Simulation summary

HSE06 run on BaFeO₃ [Pm3̄m], ε_biax = -1.5% in the (001) plane finished: net magnetic moment μ = 0.80 μB/atom; vs measured: unstrained BaFeO3 (cubic perovskite, Pm-3m): saturation moment per atom 0.7 μB (powder, in a saturating field, magnetisation)
HSE03 run on KVF₂Cl₂ [P4/mmm] finished: net magnetic moment μ = 0.33 μB/atom
LDA run on NaMoTl₂F₆ [Fm3̄m] finished: net magnetic moment μ = 0.30 μB/atom
AM05 run on HfZrMn₄ [F4̄3m], uniaxially strained by -1% along [110] finished: net magnetic moment μ = 0.46 μB/atom
r²SCAN+rVV10 run on CuNiGe₃O₈ [Cm], ε_biax = -0.75% in the (100) plane finished: net magnetic moment μ = 0.23 μB/atom
rVV10 run on 1T-vanadium disulfide, uniaxially strained by +1.2% along [112̄0] finished: net magnetic moment μ = 0.21 μB/atom
MS-PBEl run on CoNi₃ [R3̄m], +2.4% biaxial strain parallel to (0001), zero out-of-plane strain finished: net magnetic moment μ = 0.97 μB/atom; vs measured: unstrained Co0.25Ni0.75 (alloy, fcc, Fm-3m): saturation moment per atom 0.876 μB (298 K)
PBEsol run on Sc₆Co₃NiZn₂ [I4mm] finished: net magnetic moment μ = 0.05 μB/atom
PBEsol+SOC run on CoTiNi₂N [P4/mmm] (remark: doubtful) finished: net magnetic moment μ = 0.00 μB/atom
LDA run on VPbO₂ [R3̄m], uniaxially strained by +2% along [11̄00] finished: net magnetic moment μ = 0.43 μB/atom
r2SCAN run on CsFeF₆ [R3̄m], lattice fixed to that of FrFeF₆ finished: net magnetic moment μ = 0.38 μB/atom
PBEsol run on ZrV₅O₃ [P31m], lattice fixed to that of ZrAg₅O₃ (remark: doubtful: the run may have ended in a false, metastable or unconverged electronic or spin state) finished: net magnetic moment μ = 0.41 μB/atom